Calculated properties

Task: estimate the RPBE result for CoRu (Pm-3m).
Answer: net magnetic moment 1.00 μB/atom

Task: estimate the PBEsol+U result for cubic TiNi$_{4}$SiO$_{8}$ (F$\bar{4}$3m, No. 216) (cell parameters taken from Ni$_{4}$TiGeO$_{8}$).
Answer: net magnetic moment 0.57 μB/atom

Q: What does r2SCAN+rVV10 give for trigonal MoMnPAs (P3m1, No. 156) (remark: not the ground state)?
A: The net magnetic moment is 0.60 μB/atom.

Q: What does PBEsol give for orthorhombic CoMnB$_{2}$ (Pmn2$_{1}$, No. 31)?
A: The net magnetic moment is 0.46 μB/atom.
Experimentally, Co0.5Mn0.5B (alloy, Pnma) has a saturation moment per atom of 0.4245 μB (VSM).

Task: estimate the LAK result for orthorhombic iron selenide (Cmme, No. 67) (+2.4% equibiaxial strain in (001), other strain components zero).
Answer: net magnetic moment 0.00 μB/atom

Task: estimate the PBEsol result for orthorhombic Ni$_{3}$PdFe$_{2}$Mn$_{2}$ (Pmmm, No. 47).
Answer: net magnetic moment 1.83 μB/atom

Task: estimate the PBE+D3(BJ) result for trigonal SnVS$_{3}$Se (P3m1, No. 156).
Answer: net magnetic moment 0.18 μB/atom

Task: estimate the HSE06 result for YMoSe3 (P3m1) (+3.6% biaxial strain in the (0001) plane).
Answer: net magnetic moment 0.42 μB/atom

Q: What does PBE give for orthorhombic Co$_{3}$Fe$_{3}$Mn$_{2}$ (Pmm2, No. 25) (uniaxial strain ε = +1.2% along [100]) (remark: doubtful)?
A: The net magnetic moment is 0.33 μB/atom.

Task: estimate the r2SCAN result for orthorhombic HfErC$_{4}$ (Pmmm, No. 47).
Answer: net magnetic moment 0.46 μB/atom

Q: What does PBE give for rhombohedral Co$_{2}$RhAl (R$\bar{3}$m, No. 166)?
A: The net magnetic moment is 0.57 μB/atom.

Task: estimate the LDA+U result for monoclinic VTiO$_{4}$ (Pc, No. 7) (uniaxial strain ε = +1% along [001]).
Answer: net magnetic moment 0.17 μB/atom

Q: What does PBE give for tetragonal Ni$_{3}$Pt$_{3}$Fe$_{2}$ (P4mm, No. 99)?
A: The net magnetic moment is 1.14 μB/atom.

Task: estimate the r2SCAN result for triclinic Fe$_{2}$MnMg$_{2}$O$_{5}$ (P1, No. 1).
Answer: net magnetic moment 0.00 μB/atom

Q: What does HSE06 give for hexagonal TlFe$_{3}$Te$_{3}$ (P6$_{3}$/m, No. 176)?
A: The net magnetic moment is 1.11 μB/atom.

Q: What does HSE06 give for monoclinic MnScSe$_{3}$ (C2/m, No. 12)?
A: The net magnetic moment is 0.00 μB/atom.

Q: What does r2SCAN give for Ca3FeN3 (P63/m)?
A: The net magnetic moment is 0.00 μB/atom.

Task: estimate the AM05 result for MoVN2 (P4/mmm) (remark: doubtful).
Answer: net magnetic moment 0.00 μB/atom

Q: What does LDA give for VHfTaSe6 (P3m1) (+3% biaxial strain in the (0001) plane)?
A: The net magnetic moment is 0.12 μB/atom.

Q: What does LDA give for tetragonal Co$_{6}$GeSi (P4/mmm, No. 123)?
A: The net magnetic moment is 0.34 μB/atom.

Task: estimate the HSE03 result for monoclinic ZnMn$_{2}$S$_{3}$ (C2/m, No. 12) (ordered C2/m structure) (remark: not the ground state).
Answer: net magnetic moment 1.67 μB/atom

Task: estimate the PBEsol result for NdCrO3 (Pm-3m) (remark: not the ground state).
Answer: net magnetic moment 1.20 μB/atom

Task: estimate the PBE result for L11 PtCo (R$\bar{3}$m, No. 166) (uniaxial strain ε = -3% along [0001]).
Answer: net magnetic moment 1.06 μB/atom
In experiments on unstrained PtCo (CuAu type, P4/mmm), the saturation moment per atom is 1 μB (0 K, ordered state).

Q: What does PBE give for TiGa3O6 (R3)?
A: The net magnetic moment is 0.09 μB/atom.

Task: estimate the r2SCAN result for cubic Mn$_{2}$Zr (Fd$\bar{3}$m, No. 227) (remark: doubtful).
Answer: net magnetic moment 1.56 μB/atom

Task: estimate the LDA (VWN) result for Cs2InTiH6 (Fm-3m).
Answer: net magnetic moment 0.10 μB/atom

Task: estimate the PBE result for NaRuO2 (R-3m) (-4.5% uniaxial strain along [0001], other dimensions held).
Answer: net magnetic moment 0.25 μB/atom

Q: What does PBE give for monoclinic Cr$_{2}$Nb$_{3}$N$_{5}$ (C2/m, No. 12) (+3.6% equibiaxial strain in (100), other strain components zero)?
A: The net magnetic moment is 0.54 μB/atom.

Task: estimate the LDA result for MnP-type FeAs (Pnma) (+2.4% biaxial strain in the (010) plane, other dimensions held).
Answer: net magnetic moment 0.00 μB/atom

Q: What does PBE give for orthorhombic NiCo$_{8}$Fe$_{2}$Mn (Cmm2, No. 35) (-2.4% biaxial strain parallel to (001))?
A: The net magnetic moment is 1.76 μB/atom.

Q: What does LDA give for NiAg (R-3m) (remark: doubtful)?
A: The net magnetic moment is 0.07 μB/atom.

Task: estimate the WC result for cubic NiFe$_{2}$ (Fd$\bar{3}$m, No. 227).
Answer: net magnetic moment 1.53 μB/atom